{"formula": "W2TaTi", "sg": "P4/mmm, No. 123", "xc": "EAM (force field)", "volume per atom [Å³ per atom]": 16.7}
{"formula": "Ru2IrCo", "sg": "P3m1", "xc": "MACE-MPA-0 (machine-learned potential)", "volume per atom [Å³ per atom]": 13.4}
{"formula": "Hf2WSiC4", "sg": "P3m1", "case": "at 6 GPa", "xc": "PET-OMAD-S (machine-learned potential)", "volume per atom [Å³ per atom]": 13.1}
{"formula": "ordered In0.25Ga0.75As0.5Sb0.5", "sg": "P3m1, No. 156", "case": "(0001) plane strained biaxially by +0.8%", "xc": "AM05", "volume per atom [Å³ per atom]": 27.9}
{"formula": "AgNaCl2", "sg": "P4/mmm, No. 123", "xc": "PET-OMat-S (machine-learned potential)", "volume per atom [Å³ per atom]": 22.4}
{"formula": "Bi5SbSe6", "sg": "P3m1, No. 156", "xc": "PBE+D3(BJ)", "volume per atom [Å³ per atom]": 28.8}
{"formula": "alpha-caustic soda", "sg": "Cmcm, No. 63", "xc": "GGA-PBE", "volume per atom [Å³ per atom]": 11.2, "experimental value": "NaOH (P21/m): volume = 10.98 Å³/atom (diffraction)"}
{"formula": "ordered PtSe0.5Te1.5", "sg": "P1, No. 1", "xc": "rev-vdW-DF2", "volume per atom [Å³ per atom]": 24.8}
{"formula": "ordered SrHf0.5Ti0.5O3", "sg": "P4/m, No. 83", "case": "uniaxial strain ∥ [001]: -1%", "xc": "GGA-PBEsol", "volume per atom [Å³ per atom]": 12.6}
{"formula": "cubic LaAlO3", "sg": "Pm-3m", "case": "+1.6% uniaxial strain along [111]", "xc": "SCAN", "volume per atom [Å³ per atom]": 11.0, "experimental value": "unstrained LaAlO3 (Pm-3m): volume = 11.11 Å³/atom (diffraction)"}
{"formula": "MoTiS4", "sg": "Cm, No. 8", "xc": "GFN1-xTB (tight binding)", "remark": "doubtful: it relaxed to a cell whose proportions differ from the given one's by over 8%", "volume per atom [Å³ per atom]": 17.4}
{"formula": "FeB-type hafnium monosilicide", "sg": "Pnma, No. 62", "xc": "DFT-LDA", "volume per atom [Å³ per atom]": 16.4, "experimental value": "volume = 16.97 Å³/atom (diffraction)"}
{"formula": "NiPt2Ru", "sg": "P4/mmm, No. 123", "case": "uniaxial strain ∥ [110]: -2.4%", "xc": "GGA-PBE", "volume per atom [Å³ per atom]": 13.9}
{"formula": "magnesium titanium trioxide", "sg": "P4mm, No. 99", "case": "under 15 GPa", "xc": "SCAN", "volume per atom [Å³ per atom]": 10.7, "experimental value": "MgTiO3 (R-3) at ambient pressure: volume = 10.26 Å³/atom (diffraction)"}
{"formula": "titanium orthosilicate", "sg": "P6_3mc, No. 186", "xc": "rigid-ion Morse (force field)", "volume per atom [Å³ per atom]": 20.0}
{"formula": "ordered In0.75Al0.25P0.75As0.25", "sg": "Amm2, No. 38", "xc": "PET-OMAD-S (machine-learned potential)", "volume per atom [Å³ per atom]": 24.7}